DFT results

Compound & Symmetry & System & expt. & Theory & Remark & Result \\
\hline
ZrMn₆AlIn₃Sn₂ & P6̄m2 & ferromagnetic configuration & - & r2SCAN & - & density of states within about 0.4 eV of the Fermi level 0.706 states/eV per atom; spin polarisation near the Fermi level -41.08 %; largest spin moment on one atom 2.823 μB \\
Pd₈Sn₂Bi & C2/m & +1.6% uniaxial strain parallel to [100] & - & HISS & - & density of states within about 0.4 eV of the Fermi level 0.295 states/eV per atom; energy relative to the unstrained cell 0.793 meV/atom; uniaxial stress, positive in tension 1.086 GPa \\
hexagonal Gd2O3 & P-3m1 & +1% biaxial strain in the (10-10) plane & unstrained Gd2O3 (Ia-3): volume 15.80 Å³/atom (293 K, diffraction) & r2SCAN & - & volume 14.3 Å³/atom \\
La₄CoBiSb & Amm2 & +3% strain along [100], no Poisson relaxation & - & HSE06 & - & theoretical band gap 0.00 eV \\
hexagonal SrNiO₃ & - & at 9 gigapascals & - & rev-vdW-DF2 & - & volume 11.1 Å³/atom \\
ordered RbTe₀.₅Se₀.₅S₂ & P1 & -1.2% uniaxial strain parallel to [001] & - & PET-OMat-S (machine-learned potential) & - & energy relative to the unstrained cell 0.147 meV/atom; uniaxial stress, positive in tension -0.123 GPa \\
ScMn₆Al₂Ge₄ & P6̄m2 & ferromagnetic configuration & - & r2SCAN & doubtful: it includes the strain energy of another functional's geometry & formation energy -0.25 eV/atom \\
MoAg₇ & I4/mmm & - & - & HISS & not the ground state & theoretical band gap 0.00 eV \\